Simulation summary

| compound | symmetry | system | functional | result | experiment |
|---|---|---|---|---|---|
| Ge1 Si1 Ta2 | Pmmm, no. 47 | at p = 3 GPa | rSCAN | DOS within ~0.2 eV of EF 0.401 states/eV per atom; avg. Fermi velocity vF 8.248 10⁵ m/s | - |
| Al1 As4 Ga5 P2 | R3, no. 146 | at p = 2 GPa | HSE06@PBE | calculated Eg^dir 1.726 eV | - |
| LiI | Fm-3m | at 1 GPa | r2SCAN+D3(BJ) | cell volume per atom 25.5 A^3/atom | LiI (Fm-3m) at ambient pressure: volume 27.00 Å³/atom (diffraction) |
| cubic BaCl₂ | - | ε_[001] = +1.5%, uniaxial | PBEsol | lowest optical-branch frequency at the BZ center (negative for an imaginary mode) 128.5 1/cm; orientationally averaged electronic relative permittivity εr,∞ 3.020 | - |
| Cd3 Hg3 S1 Te5 | Pmmm, no. 47 | at p = 3 GPa | r2SCAN | unit cell dimension a 4.125 Å; b 5.968 Å; unit-cell parameter c 12.52 Å; theoretical density 8.667 g/cm^3; mean distance to the closest neighbouring atom 2.883 Å; shortest center-to-vertex distance in the Cd coordination polyhedron 2.728 Å | - |
| Cd1 Hg1 Se1 Te1 | R3m, no. 160 | - | PET-OMat-S (machine-learned potential) | cell volume per atom 33.4 A^3/atom | - |
| Fe1 Te1 | P6₃/mmc, no. 194 | with the lattice vectors of MnTe | PBE | mean distance to the closest neighbouring atom 2.863 Å; mean Fe-site bond distance (CN = 8) 2.953 Å | - |
| Mg1 O4 Zn3 | Amm2, no. 38 | - | LDA | cell volume per atom 12.1 A^3/atom | - |
| Co3 Fe1 Mn1 Ni3 | P4mm, no. 99 | - | rSCAN | magnetization M 1.71 Bohr magnetons per atom | - |
| 10H-SiC | P3m1 | - | GFN1-xTB (tight binding) | electron band mass 0.60 m_0 | SiC (α, wurtzite, P63mc): electron mass 0.6 m_e |
| Ba2 La1 Nb1 O6 | C2/m, no. 12 | (001)-plane biaxial strain: -2% | PET-OMAD-S+D3(BJ) (machine-learned potential) | strain energy 5.163 meV per atom; average in-plane stress (tensile positive) -2.809 GPa | - |
| As2 B2 Ga1 P1 | P3m1, no. 156 | - | optB88-vdW | DOS within ~0.2 eV of EF 0.084 states/eV per atom | - |